| compound | space group | system | functional | remark | result | expt. |
|---|---|---|---|---|---|---|
| Ag2CuAsO4 | P1 | H substituting for O (site 3 of 4), 1 in 16 | r²SCAN+rVV10 | - | theoretical largest energy gap near the Fermi level 0.808 eV; theoretical E_LUMO − E_HOMO 0.182 eV | - |
| fergusonite gadolinium niobate | - | Ru atom occupying a Nb lattice site (RuNb), 1 in every 4 substituted | HSE06 hybrid DFT | doubtful: a missing or small moment may come from starting with too little spin, or none | theoretical largest energy gap near the Fermi level 1.876 eV; theoretical E_LUMO − E_HOMO 1.876 eV; net spin magnetisation per cell 29 μB | GdNbO4 (C2/c): optical gap 4.93 eV (from a fit that allows for excitons, at an unstated temperature, by diffuse reflectance, on a powder) |
| ordered K0.5Na0.5SrBr3 | R3 | - | WC | - | theoretical largest energy gap near the Fermi level 4.436 eV; theoretical E_LUMO − E_HOMO 4.436 eV | - |
| BaH4O2Br2 | C2/c | S substituting for O, 1 in 16 | r2SCAN meta-GGA | - | theoretical largest energy gap near the Fermi level 5.082 eV; theoretical E_LUMO − E_HOMO 5.082 eV | - |
| Cs2Pd2CoS4 | Fmmm | - | HSE06 hybrid DFT | - | theoretical largest energy gap near the Fermi level 1.849 eV; theoretical E_LUMO − E_HOMO 1.849 eV; maximum spin magnetic moment on a single atom 1.088 μB | - |
| ScIn3Ga4N8 | Pm | C substituting for N (site 8 of 8), 1 in 16 | HSE06 hybrid DFT | - | theoretical largest energy gap near the Fermi level 1.772 eV; theoretical E_LUMO − E_HOMO 0.000 eV | - |
| KNa2Ag3P2 | R-3m | Pb atom occupying an Ag lattice site (PbAg), 1 in every 12 substituted | r2SCAN meta-GGA | - | theoretical largest energy gap near the Fermi level 0.231 eV; theoretical E_LUMO − E_HOMO 0.000 eV | - |
| VB2F8 | C2/m | neutral F vacancy (site 1 of 3), 33-atom cell | r²SCAN+D3(BJ) | - | theoretical largest energy gap near the Fermi level 2.112 eV; theoretical E_LUMO − E_HOMO 2.112 eV | - |
| O1-nickel dioxide | - | - | DD-r²SCANH | - | theoretical largest energy gap near the Fermi level 2.273 eV; theoretical E_LUMO − E_HOMO 2.273 eV | - |
| Li2SnS3 | C2/c | neutral Sn on the S site (SnS) (site 2 of 3), 24 atoms per supercell | DFT (PBEsol) | - | theoretical largest energy gap near the Fermi level 0.262 eV; theoretical E_LUMO − E_HOMO 0.262 eV | undoped Li2SnS3 (C2/c): band gap 2.38 eV |
| ordered Cs2S0.5Se0.5 | R-3m | I atom occupying a S lattice site (IS), 1 in every 4 substituted | r²SCAN+D3(BJ) | doubtful: the moment doesn't fit the electron count, so bands are partly filled on this k-mesh | theoretical largest energy gap near the Fermi level 1.849 eV; theoretical E_LUMO − E_HOMO 0.000 eV | - |
| breyite (calcium metasilicate) | - | Ag atom occupying a Ca lattice site (AgCa) (site 1 of 3), 1 in every 6 substituted | HSE06 hybrid DFT | - | theoretical largest energy gap near the Fermi level 3.396 eV; theoretical E_LUMO − E_HOMO 2.182 eV; net spin magnetisation per cell 1 μB; maximum spin magnetic moment on a single atom 0.580 μB | - |
| NaCrSe2 | R3m | As atom occupying a Se lattice site (AsSe) (site 2 of 2), 1 in every 14 substituted | HSE06 hybrid DFT | - | theoretical largest energy gap near the Fermi level 0.939 eV; theoretical E_LUMO − E_HOMO 0.000 eV; net spin magnetisation per cell 20 μB; maximum spin magnetic moment on a single atom 3.226 μB | - |
| Sr5As3H | P63/mcm | S atom occupying an As lattice site (SAs), 1 in every 12 substituted | vdW-DF3-opt1 | - | theoretical largest energy gap near the Fermi level 0.793 eV; theoretical E_LUMO − E_HOMO 0.000 eV | - |
| strontium pyrovanadate | P-1 | - | HSE06 hybrid DFT | - | theoretical largest energy gap near the Fermi level 4.636 eV; theoretical E_LUMO − E_HOMO 4.636 eV | - |
| SrCa2N2 | P-3m1 | Si atom occupying a N lattice site (SiN), 1 in every 12 substituted | HSE06 hybrid DFT | doubtful: the run may have ended in a false, metastable or unconverged electronic or spin state | theoretical largest energy gap near the Fermi level 1.030 eV | - |
| CaNi4O8 | R-3m | - | HSE06 hybrid DFT | doubtful | theoretical largest energy gap near the Fermi level 1.485 eV | - |
| TlZnCl3 | C2/m | - | B3PW91 | - | theoretical largest energy gap near the Fermi level 5.348 eV; theoretical E_LUMO − E_HOMO 5.348 eV | - |
| Ca2ZrPbO6 | R3 | neutral Pb self-interstitial (Pb_i), 40 atoms per supercell | HISS | - | theoretical largest energy gap near the Fermi level 2.536 eV; theoretical E_LUMO − E_HOMO 2.536 eV | - |
| K2HN3C3O3 | Cmcm | Si substituting for C (site 2 of 2), 1 in 6 | HSE06 hybrid DFT | - | theoretical largest energy gap near the Fermi level 5.605 eV; theoretical E_LUMO − E_HOMO 5.605 eV | undoped K2HN3C3O3 (Cmcm): optical gap 4.94 eV (UV absorption cut-off edge) |
| GeBi2Te4 | R-3m | - | PBEsol0 | - | theoretical largest energy gap near the Fermi level 1.518 eV; theoretical E_LUMO − E_HOMO 1.518 eV | band gap 0.18 eV |
| rhombohedral LaAlO3 | R-3c | - | HSE06 hybrid DFT | - | theoretical largest energy gap near the Fermi level 5.535 eV; theoretical E_LUMO − E_HOMO 5.535 eV | band gap 5.6 eV (perovskite) |
| AgGaSeTe | I212121 | Zn substituting for Ga, 1 in 8 | HSE06 hybrid DFT | - | theoretical largest energy gap near the Fermi level 1.220 eV; theoretical E_LUMO − E_HOMO 0.000 eV | - |
| ordered In0.25Ga0.75P0.5As0.5 | P-4m2 | - | DFT-LDA | - | theoretical largest energy gap near the Fermi level 0.407 eV; theoretical E_LUMO − E_HOMO 0.407 eV | - |
| MgLaNO | Pmc21 | - | LDA (VWN) | - | theoretical largest energy gap near the Fermi level 0.917 eV; theoretical E_LUMO − E_HOMO 0.917 eV | - |
| Bi4Sb2SeTe8 | P3m1 | - | r²SCAN+rVV10 | - | theoretical largest energy gap near the Fermi level 0.451 eV; theoretical E_LUMO − E_HOMO 0.451 eV | - |
| Zr3Se4Te2 | - | S atom occupying a Te lattice site (STe) in a sheet, S doping level: 25% | r²SCAN+SOC | - | theoretical largest energy gap near the Fermi level 0.302 eV; theoretical E_LUMO − E_HOMO 0.302 eV | - |
| Au2SeCl2 | P-1 | Bi atom occupying a Se lattice site (BiSe), Bi doping level: 16.7% | SCAN+rVV10 | - | theoretical largest energy gap near the Fermi level 0.405 eV; theoretical E_LUMO − E_HOMO 0.000 eV | - |
| InGaPAs | P2 | Pb substituting for In (site 1 of 2), 1 in 6 | TASK | - | theoretical largest energy gap near the Fermi level 0.511 eV; theoretical E_LUMO − E_HOMO 0.000 eV | - |
| B3 magnesium sulfide | - | neutral S self-interstitial (S_i), 54 atoms per supercell | HSE06 hybrid DFT | - | theoretical largest energy gap near the Fermi level 3.773 eV; theoretical E_LUMO − E_HOMO 3.773 eV | - |
| ScBr2I | C2/m | - | HISS | - | theoretical largest energy gap near the Fermi level 4.085 eV; theoretical E_LUMO − E_HOMO 4.085 eV | - |
| Li2MgCoF6 | R3 | neutral F vacancy defect (VF) (site 1 of 2), 40 atoms per supercell | DD-r²SCANH | doubtful: the result may owe much to the strain of another method's geometry | theoretical largest energy gap near the Fermi level 3.738 eV; theoretical E_LUMO − E_HOMO 3.589 eV | - |